Computed values

intermetallic CrRh (P4/mmm), Co(Rh) defect, sublattice concentration 1/16 by hybrid DFT (HSE06) => substitution energy 1.0 eV
hafnium platinum sulfide (HfPt3S8) (C2/m), Al(Pt) defect (site 2 of 2), sublattice concentration 1/9 by r²SCAN+D3(BJ) => length of lattice vector a 11.08 Å, unit cell dimension b 7.008 Å, cell length c 8.184 Å, ⟨dNN⟩ (dopant site, 6-fold coordination) 2.410 Å, per-atom volume change ΔV/V0 -1.962 %
intermetallic ScPtNiGa (P63mc) by DFT (r2SCAN) => atomic volume 16 Å^3/atom
magnesium gold bismuth telluride (MgAuBiTe3) (P21/m) by SevenNet-0 (machine-learned potential) (remark: without LO-TO splitting) => top zone-centre optical mode 216 cm^-1
orthorhombic indium(II) sulfide, Ir(In) defect, sublattice concentration 1/16 by hybrid DFT (HSE06) (remark: doubtful) => calculated largest gap near EF 0.890 eV, calculated electronic gap between occupied and empty levels 0.890 eV; vs observed: undoped InS (orthorhombic, Pnnm): band gap = 1.9 eV
intermetallic Sc2Rh4InAl (P4/mmm) by hybrid DFT (HSE06) => calculated bandgap 0.0 eV
GeSe2 (germanium(IV) selenide) (C2/m), Bi(Se) defect, sublattice concentration 1/24 by r²SCAN+rVV10 => calculated largest gap near EF 0.795 eV, calculated electronic gap between occupied and empty levels 0.000 eV; vs observed: undoped GeSe2 (P21/c): band gap = 2.74 eV (at an unstated temperature)
intermetallic MnAu3 (0001) (P63/mmc), 11.7 Å thin film by LDA (VWN) (remark: not the ground state) => net spin moment 1.1 μB per atom
AgCu3Ni4Co4Al4 (Immm) by hybrid DFT (HSE06) (remark: doubtful) => atomic volume 12 Å^3/atom
GaIn7Se5S3 (P3m1), Sb(S) defect (site 3 of 3), sublattice concentration 1/12 by r²SCAN50 (remark: doubtful) => calculated largest gap near EF 1.970 eV
intermetallic MgY2Cu2 (100) (P4/mbm), 7.6 Å thin film by HISS+SOC (remark: doubtful: it includes the strain energy of another functional's geometry) => E_surf 1.3 J m-2
intermetallic Ca6PdAu5 (010) (Cmmm), 7.5 Å thin film by DFT (r2SCAN) (remark: doubtful) => density of electronic states g(E) within roughly 0.2 eV on either side of the Fermi level 0.546 states/eV per atom
PdBaSbO6 (P312) by HSE03 => density of electronic states g(E) within roughly 0.4 eV on either side of the Fermi level 0.490 states/eV per atom
V (Im-3m), Sc substituting for V, 1 in 32 by r²SCAN+rVV10 => substitution energy 1.5 eV
GaAgMg2Se2S2 (Fmm2) by RS-DDH => median optical transition energy E_med 7.303 eV
intermetallic Ir7Rh3 (010) (C2/m), 7.6 Å thin film by HSE03 => density of electronic states g(E) within roughly 0.2 eV on either side of the Fermi level 1.381 states/eV per atom
Sn3GeSSe7 (Cm), freestanding sheet, 2-layer slab by DFT (r2SCAN) (remark: doubtful) => ionisation energy 6.2 eV
wurtzite AlAs (P63mc) by GFN1-xTB (tight binding) => incompressibility 67 GPa; vs observed: AlAs (zincblende, F-43m): bulk modulus = 74 GPa
Y6ZnSe5 (C2/m), (010) surface, 18.2 Å film by DFT (PBEsol) => WF 2.9 eV
ZrSrPI (11-20) (R3m), 8.1 Å thin film by r²SCAN+rVV10 (remark: doubtful: it includes the strain energy of another functional's geometry) => E_surf 0.8 J m-2
NbRu6Al5 (C2/m) by HSEsol => density of electronic states g(E) within roughly 0.4 eV on either side of the Fermi level 0.462 states/eV per atom
strontium scandium silver telluride (SrScAgTe3) (Cmcm) by hybrid DFT (HSE06) => calculated bandgap 1.1 eV
intermetallic Mg4YCu2 (R-3m) by hybrid DFT (HSE06) => density of electronic states g(E) within roughly 0.4 eV on either side of the Fermi level 0.309 states/eV per atom
intermetallic HfTiCrIr (I4/mmm) by DFT (r2SCAN) (remark: doubtful) => crystal density 12.38 g/cm³, average nearest-neighbor distance ⟨dNN⟩ 2.724 Å, length of lattice vector a 4.442 Å, cell length c 12.80 Å, mean nearest-neighbour (NN) distance of hafnium for a coordination number of 14 2.920 Å, mean nearest-neighbour (NN) distance of titanium for a coordination number of 14 2.917 Å
Fe3Si (triiron silicide) (P4/mmm), neutral V(Si) defect, supercell size: 32 atoms, chemical potential limit: Fe-rich by DFT-LDA => formation energy E_f 2.2 eV
Pd6CuAl2 (Fmmm) by DFT-LDA => density of electronic states g(E) within roughly 0.2 eV on either side of the Fermi level 0.344 states/eV per atom
strontium rhodium silicide (SrRh4Si3) (P4/mmm), neutral V(Sr) defect, 32-atom supercell, referenced to the pure elements by r²SCAN+rVV10+SOC (remark: doubtful: it includes the strain energy of another functional's geometry) => formation energy E_f 3.9 eV
Hg3CdSe2Te2 (11-20) (R3m), 4.5 Å thin film by BEEF-vdW (remark: doubtful: it includes the strain energy of another functional's geometry) => E_surf 0.1 J m-2
intermetallic Ca2Au3Zn4Al (P-4m2) by r²SCAN+SOC => density of electronic states g(E) within roughly 0.4 eV on either side of the Fermi level 0.390 states/eV per atom
Hf4VC5 (R-3m), neutral C vacancy (site 1 of 3), 30-atom cell by r²SCAN+SOC => density of electronic states g(E) within roughly 0.4 eV on either side of the Fermi level 0.218 states/eV per atom
potassium lithium chromium oxide (KLiCrO4) (I-4) by r²SCAN+rVV10 => calculated bandgap 3.4 eV
Ti2IrSi2 (P4/mbm), Au substituting for Ir, 1 in 8 by HISS => density of electronic states g(E) within roughly 0.4 eV on either side of the Fermi level 0.247 states/eV per atom